## MnSbSe2I (space group C2/m, no. 12), ε_biax = +1.5% in the (001) plane
DFT (PBE) results
longest distance from Se to its first shell of neighbours: 2.839 Å
strain normal to the (001) plane: -1.115 %

## Ti3HfGe2Si6 (space group P2, no. 3)
DFT (PBE) results
volume: 15.2 Å³ per atom

## W2MoO9 (space group Cmmm), +1% biaxial strain in the (001) plane
DFT (PBE) results
longest distance from Mo to its first shell of neighbours: 1.928 Å
strain normal to the (001) plane: -0.117 %

## monoclinic In2Ge2O7, +1% [001] uniaxial strain
DFT (PBEsol) results
volume: 13.1 Å³ per atom
measured: unstrained In2Ge2O7 (C2/m): volume 12.73 Å³/atom (300 K, diffraction)